rhombohedral Mg4VO5 (space group R-3m) | r²SCAN+U | formation energy with respect to competing phases: 0 meV atom⁻¹
hexagonal LiWN2 (space group P6_3/mmc) | PBEsol | bulk modulus K: 177 GPa
K4Te3S3 (space group P1), (1-10) surface | r²SCAN+rVV10 | E_surf: 0.32 J m-2
cubic InP (space group F-43m) | an optimally tuned hybrid (PBE-based, with a spin-orbit correction) | computed energy difference ΔE_g between the smallest direct and fundamental band gaps using the optimally tuned (OT) hybrid: 0.00 eV
trigonal Rb2Sc(HPO3)2Cl (space group P-3m1) | HSE06 | computed electronic band gap: 6.18 eV
CdI2-type MgI2 (space group P-3m1) | HSE06 | computed electronic band gap: 4.46 eV
LiSr4B3P6 (space group Im-3m), (110) surface | r2SCAN (remark: may be polar) | E_surf: 0.74 J m-2
tetragonal CuAg2Ge2Si3P6 (103) surface (space group I-42m) | r2SCAN (remark: perhaps lowered by a distortion) | E_surf: 1.03 J m-2
tetragonal Li6Mg2ZnSi3Te12 (space group I-4) | r2SCAN | volume per atom: 30.4 Å³ per atom
rhombohedral ordered Sn0.5Ge0.5Se (10-14) surface (space group R3m) | r2SCAN | E_surf: 0.24 J m-2
tetragonal TlBa2PbTi2Nb2O12 (space group P-4m2) | Meep, on r²SCAN | WGP ER (λ = 248 nm): 47.0 dB | WGP transmittance at 248 nm: 41 %
tetragonal Li2Te (space group P4/nmm) | HSE06 | volume per atom: 21.2 Å³ per atom [experiment: Li2Te (Fm-3m): volume 22.93 Å³/atom (diffraction)]
SnS2 (space group Fd-3m), (111) surface | r²SCAN+rVV10 | E_surf: 0.52 J m-2
hexagonal CaBeGe (space group P6_3/mmc) | PBEsol | increase in Raman shift of the highest-energy Raman-allowed mode under a linear compression of 1%: 16.7 cm^-1
orthorhombic Na2Si2S5 (space group Cmcm) | r²SCAN+rVV10 | density: 2.13 g cm⁻³ | formation energy with respect to competing phases: -16 meV atom⁻¹ | E_coh: 4.09 eV/atom [experiment: Na2Si2S5 (orthorhombic): density 2.09 g/cm³ (experimental density)]
orthorhombic In3GaSe3 (space group Pnnm) | HSE06 | computed electronic band gap: 0.95 eV
tetragonal CoNiGe4 (space group P4/mmm) | r2SCAN | density: 7.60 g cm⁻³ | formation energy with respect to competing phases: 43 meV atom⁻¹ | E_coh: 4.23 eV/atom | electronic DOS g(E_F): 0.24 per eV per atom
Li3AgPb2Te4 (space group P-3m1) | HSE06 | computed electronic band gap: 1.71 eV
rhombohedral Ca7Ti6Nb2O24 (space group R32) | r²SCAN+rVV10 | net magnetization: 0.00 μB per atom
CuPd4O5 (space group Cccm) | r²SCAN+U | largest local moment: 0.64 Bohr magnetons | J_s: 0.00 T | unsigned degree of spin polarisation at E_F: 0.00 % | energy advantage of parallel spin alignment over the best alternative arrangement: -28.7 meV per magnetic atom
tetragonal CuCdAuSiTe4 (space group I-4), temperature: 600, bands: hse06, carriers: electrons, doping: 19 | phonons at Γ and the response to a field (r²SCAN+rVV10) | static dielectric constant used in AMSET: 15.4 | effective polar-optical-phonon (POP) energy: 12 meV
orthorhombic SrBi4Ta2O11Te (100) surface (space group Pmc2_1) | r2SCAN | ionization energy: 5.49 eV
cubic Ba4Ga6O12Te (space group I-43m) | r2SCAN | net magnetization: 0.00 μB per atom
trigonal Sn4SbTe7 (space group P-3m1) | r²SCAN+rVV10 | volume per atom: 32.1 Å³ per atom